Calculated properties

At the DFT (PBEsol) level, tetragonal VGeSi in P4/nmm shows a basal-plane resistivity scaling figure of merit (ρ0λ) of 11.29 10⁻¹⁶ Ω m², a c-axis resistivity–mean free path product of 16.24 10⁻¹⁶ Ω m² and a Voigt-Reuss-Hill Poisson ratio ν_VRH of 0.200.

According to PET-MAD-S 1.6 (machine-learned potential), InAlPAs in P3m1 (-1.2% biaxial strain in the (0001) plane) has a strain energy Es of 3.351 meV per atom and a mean in-plane stress (negative in compression) of -1.872 GPa.

According to DFT (PBEsol), tetragonal CuRuTi2 in P4mm has a mean atomic volume of 14.1 A^3/atom.

According to DFT (PBEsol), NaInSe2 in R-3m (at 1 GPa) has an elastic constant C33 of 66.02 GPa, an elastic constant C44 of 25.78 GPa, a Voigt-Reuss-Hill Poisson ratio ν_VRH of 0.257, a vL (polycrystal) of 3.961 km/s, a polycrystalline transverse sound velocity of 2.266 km/s and an elastic Debye temperature θD of 262.6 K.

At the DFT (PBEsol) level, cubic Pt4LuY3Sb4 in P-43m shows a G_VRH of 53.77 GPa, a Young's modulus (Voigt–Reuss–Hill average) of 139.1 GPa, a maximum zone-centre vibrational frequency of the computational cell of 204.8 cm-1, an alloy formation enthalpy from the F-43m parent compounds YPtSb and LuPtSb of 0.510 meV per atom, a Voigt-Reuss-Hill Poisson ratio ν_VRH of 0.293 and a vL (polycrystal) of 4.228 km/s.

At the DFT (PBEsol) level, hexagonal AlTi2N in P63/mmc ((0001) plane strained biaxially by +1.2%) shows a length of lattice vector a of 3.000 Å, a c-axis length of 13.43 Å, a mass per unit volume of 4.337 g/cm³, an average nearest-neighbor distance of 2.258 Å, a smallest first-neighbour distance of aluminum of 2.816 Å and a maximum first-shell Al–neighbour separation r_max of 3.000 Å. Experimentally, unstrained AlTi2N (P63/mmc) has a = 2.989, c = 13.615 Å (powder, XRD) and a density of 4.31 g/cm³ (ceramic).

At the DFT (PBEsol) level, tetragonal GeSiC2 in P-4m2 (uniaxial strain ∥ [001]: +0.5%) shows a mean lateral strain ε_lat of -0.129 %.

At the DFT (PBE) level, rhombohedral InScN2 in R3m ((0001) plane strained biaxially by +1.6%) shows a calculated minimum direct energy gap of 1.228 eV.

At the DFT (PBEsol) level, AuI in F-43m shows a vL (polycrystal) of 2.585 km/s, a polycrystalline transverse sound velocity of 0.899 km/s and an elastic Debye temperature θD of 95.52 K.

At the DFT (PBEsol) level, zinc-blende ZnS (6 GPa) shows a mean phonon thermal conductivity κph at a temperature of 300 K of 43.54 W m-1 K-1 and an isotropic average of the lattice thermal conductivity tensor at 300 K in the absence of isotopic disorder of 52.33 W m-1 K-1. In experiments on ZnS (zincblende, F-43m) at ambient pressure, the thermal conductivity is 26.4 W/(m K) (273 K, natural mineral).

At the DFT (PBEsol) level, Al3PSb2 in Imm2 shows a polycrystalline transverse sound velocity of 2.959 km/s and an elastic Debye temperature θD of 331.1 K.

At the DFT (PBEsol) level, trigonal Mg2SrN2 in P-3m1 ((0001) plane strained biaxially by -0.8%) shows a bulk modulus of 104 GPa.

At the vdW-DF-cx level, rhombohedral SiTiN2 in R-3m (remark: doubtful: it includes the strain energy of another functional's geometry) shows a heat of formation of -1.33 eV/atom.

According to PBEsol on HSE06 bands + SOC, cubic AlB3N4 in P-43m has an orientation-averaged electron mobility at 300 K of 744.8 cm2/V·s and an isotropically averaged hole mobility (T = 300 K) of 143.5 cm2/V·s.

According to DFT (PBEsol), monoclinic GeO2 in Cc (remark: without LO-TO splitting) has a highest-frequency Γ mode without LO–TO splitting of 964 cm-1. In experiments on GeO2 (rutile-type, P42/mnm), the highest zone-centre phonon is 873 cm⁻¹ (300 K, micro-Raman spectroscopy).

At the DFT (PBE) level, tetragonal IrZrSi3 in I4mm (lattice parameters set to LaIrSi3 values) shows a density of states within about 0.2 eV of the Fermi energy of 0.488 states/eV per atom.

According to DFT-LDA, trigonal CuTi in P3m1 (remark: doubtful: it relaxed to a cell whose proportions differ from the given one's by over 8%) has a mean atomic volume of 13.4 A^3/atom. Experimentally, CuTi (P4/mmm) has a volume of 14.08 Å³/atom (diffraction).

At the DFT (PBEsol) level, Pt2Si in I4/mmm (+2.25% uniaxial strain along [100], other dimensions held) shows an average nearest-neighbor distance of 2.468 Å, a smallest first-neighbour distance of platinum of 2.468 Å and a maximum first-shell Pt–neighbour separation r_max of 2.987 Å.

At the SevenNet-l3i5 (machine-learned potential) level, YScAlN3 in P3m1 shows a heat of formation of -1.48 eV/atom.

According to DFT (PBEsol), tetragonal AlBN2 in P-4m2 (remark: doubtful) has a directionally averaged hole effective mass (harmonic mean) of 0.877 m0.

At the rev-vdW-DF2 level, hexagonal BN in P-6m2 shows a mean atomic volume of 8.9 A^3/atom. As measured, BN (F-43m) has a volume of 5.91 Å³/atom (diffraction).

At the DFT (r2SCAN) level, YScIn2N4 in P4mm shows an electron effective mass m* of 0.34 m0.

At the rigid-ion Morse (force field) level, rutile SnO2 in P42/mnm (uniaxial strain ∥ [001]: +1%) (remark: without LO-TO splitting) shows a highest-frequency Γ mode without LO–TO splitting of 855 cm-1. Experimentally, unstrained SnO2 (rutile, P42/mnm) has a highest zone-centre phonon of 776 cm⁻¹ (single crystal, B2g, Raman).

According to DFT (PBEsol), Be in P63/mmc (+0.75% biaxial strain in the (10-10) plane) has an EPC constant λ of 0.170 and a conduction-electron mean free path at 300 K of 59.66 nm. In the lab, unstrained Be (P63/mmc) shows an electron–phonon coupling constant of 0.23 (by McMillan's formula, from Tc and Debye temperature, mu* = 0.1).

At the DFT (r2SCAN) level, Zr2NbCN2 in P3m1 shows a heat of formation of -1.49 eV/atom.

At the DFT (r2SCAN) level, rhombohedral Hf2CO in R3m (lattice parameters set to Hf2CN values) shows a c-axis resistivity–mean free path product of 18.25 10⁻¹⁶ Ω m².

According to rVV10, orthorhombic PtIrMoW in Pmm2 has a heat of formation of -0.29 eV/atom.

At the DFT (PBEsol) level, B3 ZnO (1.5 GPa) shows a length of lattice vector a of 4.536 Å, a mass per unit volume of 5.792 g/cm³, an average nearest-neighbor distance of 1.964 Å, a smallest first-neighbour distance of zinc of 1.964 Å, a maximum first-shell Zn–neighbour separation r_max of 1.964 Å and a volumetric strain of -0.980 %. Experiment gives ZnO (zinc-blende, F-43m) at ambient pressure a = 4.47 Å. Experiment gives ZnO (zincite, P63mc) at ambient pressure a density of 5.606 g/cm³.

At the GW (G₀W₀@PBE) level, tetragonal AlScN2 in P-4m2 ((100) plane strained biaxially by +1.5%) shows a calculated minimum direct energy gap of 4.000 eV.

According to HSE06@PBE, LiBC in P63/mmc has a calculated minimum direct energy gap of 1.949 eV.

According to DFT (PBEsol), tetragonal Al2CuIr in P4/mmm (lattice parameters set to NiCuAl2 values) has an average nearest-neighbor distance of 2.504 Å and a mean distance between the iridium site and the 8 closest atoms of 2.542 Å.

According to DFT (r2SCAN), Pd in Fm-3m has a bulk modulus of 185 GPa. In the lab, Pd (Fm-3m) shows a bulk modulus of 184 GPa (fcc).